MACE-MPA-0 (machine-learned potential) run on Ga3AlPd4 (Im-3m) finished: shear modulus (Hill average) = 17.75 GPa, Young's modulus (Hill average) = 50.99 GPa, highest zone-centre vibration of the computed cell = 220.8 cm⁻¹, energy of mixing from PdAl and PdGa in the Pm-3m structure = 3.884 meV/atom, Poisson's ratio (Hill average) = 0.436, longitudinal speed of sound in a polycrystal = 4.109 km/s
PBEsol run on SnB2Se4 (I422) (remark: doubtful) finished: lattice thermal conductivity across the c axis at 300 K = 0.740 W/(m K)
r2SCAN run on Ga2AlAg3O6 (C2/m) finished: mean electron effective mass = 0.40 m_e
PBEsol run on Rh3Ca2As (R-3m), +0.5% (0001) biaxial strain finished: density of states within about 0.2 eV of the Fermi level = 0.529 states/eV per atom, energy relative to the unstrained cell = 0.624 meV/atom, mean in-plane stress, positive in tension = 1.109 GPa
r2SCAN run on VTiB4 (P6/mmm) finished: resistivity times mean free path, ρλ (along c) = 10.42 10⁻¹⁶ Ω m²
SCAN run on WCo (Pm-3m) (remark: not the ground state) finished: volume = 13 Å³/atom
MACE-MPA-0 (machine-learned potential) run on Mn3CrHf2 (R-3m) finished: lowest optical phonon at the zone centre (negative if imaginary) = 129.1 cm⁻¹
r2SCAN+SOC run on RhZrHf2 (P4/mmm) finished: volume = 20 Å³/atom
r2SCAN+SOC run on AlGa4N4As (I-4m2) finished: volume = 13 Å³/atom
GFN1-xTB (tight binding) run on B2NP (P3m1), under 16 GPa finished: calculated smallest direct gap = 1.749 eV
MACE-MPA-0 (machine-learned potential) run on ReFeNb10 (I4/mmm) (remark: without LO-TO splitting) finished: highest zone-center phonon frequency = 236 cm-1
PBEsol+SOC run on Fe8B3C (P422) finished: net magnetic moment = 1.1 μB/atom
r2SCAN run on Ga4InSb5 (R3m), under 4.5 GPa finished: lowest optical phonon at the zone centre (negative if imaginary) = 26.95 cm⁻¹
PBE0-1/3+SOC run on K2NaLiZn2O4 (Cm), on the lattice of Rb2NaLiZn2O4 finished: calculated smallest direct gap = 4.545 eV
r2SCAN run on CdBeSe2 (Cm) finished: lattice constant a = 13.06 Å, lattice constant b = 3.915 Å, lattice constant c = 7.059 Å, density = 5.198 g/cm³, mean distance to the nearest neighbour = 2.342 Å, β of the conventional cell = 98.60 °
LDA run on YCsSe2 (R3m) finished: hole mass (harmonic mean over directions) = 0.500 m_e
r2SCAN run on Sr2MgIn3 (Cm) finished: volume = 30 Å³/atom
PBEsol run on HgSe (P42/mnm) finished: volume = 30 Å³/atom; vs measured: HgSe (F-43m): volume = 28.15 Å³/atom (diffraction)
r2SCAN run on MgCa3PSbI2 (Pm) (remark: doubtful) finished: static dielectric constant = 12
HSE06 run on ZnCuLa2Si2 (P-6m2) finished: calculated band gap = 0.0 eV
HSE06 run on CuNiRhHf (Pmmm), +0.8% (001) biaxial strain finished: density of states within about 0.2 eV of the Fermi level = 0.228 states/eV per atom, mean Fermi velocity = 3.516 10⁵ m/s, energy relative to the unstrained cell = 1.537 meV/atom, mean in-plane stress, positive in tension = 2.299 GPa
vdW-DF2 run on CaAg2Se2 (P-3m1) finished: bulk modulus = 44 GPa
N12-SX run on Mo2Ti2Se5Te3 (P3m1), lattice parameters set to W2Mo2Se5Te3 values finished: calculated band gap = 0.0 eV
HSE06 run on BaMgAg2Ga (Imm2) (remark: doubtful: it relaxed to a cell whose proportions differ from the given one's by over 8%) finished: formation energy = -0.2 eV/atom
WC run on PbGeSi2O8 (Immm) finished: hole mass (harmonic mean over directions) = 1.480 m_e
PBEsol run on Y2Ba2O5 (C2/m) finished: mean electron effective mass = 0.69 m_e
PBEsol run on Ti2Na2RbCsO6 (Amm2), +3.6% uniaxial deformation along [100] finished: energy relative to the unstrained cell = 11.60 meV/atom, uniaxial stress, positive in tension = 6.769 GPa
HSE06 run on AlInN2 (Pmn21), +1.6% [010] uniaxial strain, lateral dimensions fixed finished: calculated band gap = 2.1 eV; vs measured: Al0.5In0.5N (alloy, wurtzite, P63mc): optical gap = 2.56 eV (film, sputtered on sapphire, degenerate n-type 10^20-10^21 cm-3, Burstein-Moss shifted)
PBEsol+SOC run on TiSn (P6/mmm) finished: density of states within about 0.2 eV of the Fermi level = 1.110 states/eV per atom, largest spin moment on one atom = 0.131 μB, largest orbital moment on one atom, in size = 0.003 μB
PET-OMat-S (machine-learned potential) run on Ga5MoSc2 (I4mm) finished: lowest optical phonon at the zone centre (negative if imaginary) = 58.08 cm⁻¹
PET-OMat-S (machine-learned potential) run on AuKS (Cmcm) (remark: doubtful: it relaxed to a cell whose proportions differ from the given one's by over 8%) finished: formation energy = -0.8 eV/atom
LAK run on ZnCu2Mn2Hf (Imm2) (remark: doubtful: it includes the strain energy of another functional's geometry) finished: energy of mixing from HfCu4Zn and HfMn4Zn in the F-43m structure = 134.7 meV/atom